Computed values

- Ba4B11O20F (Cmc21): r2SCAN ΔHf -2.90 eV per atom
- orthorhombic Au1 Rb1 S1 (Cmcm, #63): r2SCAN+rVV10 ΔHf -0.85 eV per atom
- orthorhombic Ba1 Cu1 S3 Sr1 (Cmcm, #63): r2SCAN+rVV10 ΔHf -1.65 eV per atom
- rhombohedral C4 N3 O1 Ti8 (R-3m, #166): r2SCAN ΔHf -1.62 eV per atom
- monoclinic Np2 Se6 Tl3 Y1 (C2/m, #12): r2SCAN+rVV10 ΔHf -1.45 eV per atom
- monoclinic Cl6 Sn1 Zn2 (C2/c, #15): r2SCAN+rVV10 ΔHf -1.32 eV per atom
- rhombohedral Bi1 Cs1 O3 (R-3, #148): r2SCAN ΔHf -1.24 eV per atom
- MgAl2O4 (R3m): r2SCAN ΔHf -3.22 eV per atom; vs observed: MgAl2O4 (Fd-3m): formation enthalpy = -2299 kJ/mol (298 K, NIST-JANAF thermochemical tables)
- cubic Ag1 Au2 Mg1 (Fm-3m, #225): r2SCAN ΔHf -0.34 eV per atom
- orthorhombic Al2 Sc1 Zr1 (Amm2, #38): r2SCAN ΔHf -0.46 eV per atom
- monoclinic Co2 Ir3 Rh5 (C2/m, #12): r2SCAN ΔHf 0.02 eV per atom
- monoclinic F3 In1 Sn1 (Cm, #8): r2SCAN+rVV10 ΔHf -2.18 eV per atom
- hexagonal Ba1 In1 Sn1 (P63/mmc, #194): r2SCAN ΔHf -0.70 eV per atom
- rhombohedral Au3 Sn2 Y2 (R-3m, #166): r2SCAN ΔHf -0.78 eV per atom
- monoclinic Sc4 Se1 Si1 Te2 (P2/m, #10): r2SCAN ΔHf -1.37 eV per atom
- Ca3Ag4Bi4 (Immm): r2SCAN+rVV10 ΔHf -0.47 eV per atom
- rhombohedral I8 Mg3 Sr1 (R-3m, #166): r2SCAN+rVV10 ΔHf -1.37 eV per atom
- monoclinic In1 S6 Sr5 (C2/m, #12): r2SCAN+rVV10 ΔHf -2.11 eV per atom
- Pd6CuIn (P4/mmm): r2SCAN ΔHf -0.26 eV per atom
- CmSCl (P21/c): r2SCAN+rVV10 ΔHf -2.44 eV per atom
- Y5Si4 (Pnma): r2SCAN ΔHf -0.84 eV per atom
- C9H15NO7 (P21): r2SCAN+rVV10 ΔHf -0.40 eV per atom
- rhombohedral Cu1 Ga1 Ru2 Sc4 (R-3m, #166): r2SCAN ΔHf -0.55 eV per atom
- trigonal I1 Lu1 Te1 (P3m1, #156): r2SCAN+rVV10 ΔHf -1.50 eV per atom
- trigonal Cr1 Cu2 O4 Sc1 (P-3m1, #164): r2SCAN+U ΔHf -2.18 eV per atom
- monoclinic Mg1 Na2 O4 Rh1 (P2/m, #10): r2SCAN ΔHf -1.80 eV per atom
- monoclinic Ba1 Pd1 Sc1 Te3 (P21/m, #11): r2SCAN+rVV10 ΔHf -1.36 eV per atom
- monoclinic ordered AgGa2.5Al2.5 (C2/m, #12): r2SCAN ΔHf 0.12 eV per atom
- tetragonal In1 Rh4 Sn1 Zn2 (P4/mmm, #123): r2SCAN ΔHf -0.54 eV per atom
- RbKAs2O6 (C2/c): r2SCAN ΔHf -1.66 eV per atom
- monoclinic ordered HfGe0.5Si0.5 (P21/m, #11): r2SCAN ΔHf -0.78 eV per atom
- tetragonal In1 Nb3 (P4/mmm, #123): r2SCAN ΔHf -0.06 eV per atom